First-principles data

At the HSE06 level, a (110)-oriented monoclinic SnTi2Ca2O8 surface in #12 (thickness t = 10.5 Å) shows a calculated lowest direct bandgap of 4.780 eV.

According to N12-SX, the (110) surface of Hg2STe in I-42d (8.8 Å film) has a calculated bandgap energy of 1.44 eV.

According to r2SCAN+rVV10, tetragonal Ni4Rh5 in #139 has a mean density of states in a window of roughly ±0.2 eV centred on EF of 1.066 states/eV per atom, a spin polarization P close to the Fermi level of -10.77 % and a largest local magnetic moment (spin contribution) of 0.930 Bohr magnetons.

According to PBEsol, monoclinic In2Cs4SeCl9 in #8 (pair in the close arrangement) has a calculated width of the largest electronic gap close to EF of 1.469 eV and a calculated energy separation between the highest filled and lowest empty states of 1.469 eV.

According to r2SCAN, substitutional Si on the Ge site (Si(Ge)) (site 4 of 4) in monoclinic SnGe in #8 (1/16 substitution) has an a of 16.08 angstrom, a cell length b of 4.321 angstrom, a lattice parameter c of 7.484 angstrom, a mean distance between the dopant and its 4 nearest neighbours of 2.587 angstrom and a volume change per atom of -0.415 %.

According to r2SCAN+D3(BJ), a neutral missing Se atom (Va(Se)) (site 2 of 4) in trigonal VWS2Se2 in #156 (pure-element reservoirs, 36-atom supercell) has a formation energy E_f of 2.98 eV.

According to HSE06, substitutional O on the P site (O(P)) (site 3 of 3) in orthorhombic In4P2AsSb in #25 (1/8 substitution) has a calculated energy separation between the highest filled and lowest empty states of 0.000 eV.

At the TM level, a (100)-oriented monoclinic In4S3Se3 surface in #5 (thickness t = 14.7 Å) shows an EA of 5.18 eV.

According to r2SCAN, substitutional Li on the In site (Li(In)) (6-fold site) in trigonal In3Pd2 in #164 (1/18 substitution) (remark: doubtful) has a ΔE_sub of -0.16 eV.

At the PBEsol level, orthorhombic Nb2TiSi6 in #21 (remark: without LO-TO splitting) shows a highest optical phonon frequency at Γ of 407 cm^-1.

According to r2SCAN, Mo in Im-3m has a mean density of states in a window of roughly ±0.4 eV centred on EF of 0.619 states/eV per atom.

According to HSE12, the (100) surface of YInSe3 in P21/m (7.0 Å film) has a calculated bandgap energy of 3.09 eV.

According to PBEsol, hexagonal MnSc6As2 in #189 has a mean density of states in a window of roughly ±0.2 eV centred on EF of 0.743 states/eV per atom, a VRH shear modulus G of 53.34 GPa, a modulus of elasticity (Hill average) of 133.4 GPa, an elastic constant C11 of 156.2 GPa, an elastic constant C12 of 65.05 GPa and an elastic constant C13 of 57.34 GPa.

According to PBEsol, a (110)-oriented tetragonal PtZr2Mg surface in #99 (thickness t = 7.0 Å) has a mean density of states in a window of roughly ±0.2 eV centred on EF of 0.958 states/eV per atom.

At the LDA level, a (100)-oriented orthorhombic Mn2La3N5 surface in #71 (thickness t = 5.4 Å) (remark: not the ground state; doubtful: the cell's symmetry or starting geometry may have kept it from a lower structure) shows a work function Φ of 3.58 eV.

According to PBEsol, Pb substituting for In (next to 1 As and 3 P) in In2Ga4PAs5 in P3m1 (25% Pb) (remark: doubtful) has a total spin moment ms of the cell of 0.222 Bohr magnetons and a largest local magnetic moment (spin contribution) of 0.048 Bohr magnetons.

According to r2SCAN, melilite-type CoSr2Ge2O7 has a largest local magnetic moment (spin contribution) of 2.530 Bohr magnetons. Experimentally, CoSr2Ge2O7 (P-421m) has an ordered moment of 2.81 μB (for Co, 2.5 K, neutron powder diffraction).

According to HSE12, a (10-10)-oriented hexagonal PtSc6Te2 surface in #189 (thickness t = 6.7 Å) has a work function Φ of 3.20 eV.

According to PBEsol, a neutral N vacancy in LaAuN in P4/nmm (24-atom cell) has a mean density of states in a window of roughly ±0.4 eV centred on EF of 0.324 states/eV per atom.

According to HISS, monoclinic Ni3CuCa4Si8 in #12 has a mean atomic volume of 17.5 Å³/atom.

At the vdW-DF level, Hf3ZrSeTe7 in Cm (remark: doubtful: it includes the strain energy of another functional's geometry) shows a heat of formation of -0.91 eV atom⁻¹.

According to MS0, trigonal Sn6Cu3AuCo2 in #149 has a mean density of states in a window of roughly ±0.4 eV centred on EF of 0.423 states/eV per atom.

At the r2SCAN+rVV10 level, Fe2Co3Pt3 in Pmmm shows a mean density of states in a window of roughly ±0.4 eV centred on EF of 0.608 states/eV per atom, a spin polarization P close to the Fermi level of -58.09 % and a largest local magnetic moment (spin contribution) of 3.298 Bohr magnetons.

According to r2SCAN+SOC, a (101)-oriented tetragonal ZnRh5W4 surface in #123 (thickness t = 8.2 Å) has a work function Φ of 4.30 eV.

At the HSE06 level, substitutional Hf on the Sc site (Hf(Sc)) (12-fold site) in cubic Sc4O in #221 (1/32 substitution) shows a mean density of states in a window of roughly ±0.4 eV centred on EF of 1.112 states/eV per atom.

According to HSEsol+SOC, the (100) surface of FrCdP in P4/nmm (15.7 Å film) has an IP of 3.23 eV.

According to PBEsol, tetragonal Al3CuFe2 in #123 has a net magnetization of 0.04 μ_B/atom.

According to r2SCAN+D3(BJ)-ATM, stannite-type SnZnAg2S4 has a calculated width of the largest electronic gap close to EF of 0.671 eV and a calculated energy separation between the highest filled and lowest empty states of 0.671 eV.

At the HSE06 level, cubic RhMnHf2 in #225 shows a calculated bandgap energy of 0.00 eV.

At the EAM (force field) level, a (10-10)-oriented hexagonal AuPt surface in #194 (thickness t = 9.7 Å) (remark: doubtful: this method may have relaxed the cell to another structure than the given one) shows a surface energy of 1.34 J m-2.

According to LDA, N substituting for P (site 1 of 5) in InGa7P5As3 in Pm (1 in 10) has a calculated energy separation between the highest filled and lowest empty states of 0.000 eV.

At the HSE03 level, tetragonal Fe2SrP4 in #139 shows a mean density of states in a window of roughly ±0.4 eV centred on EF of 0.417 states/eV per atom.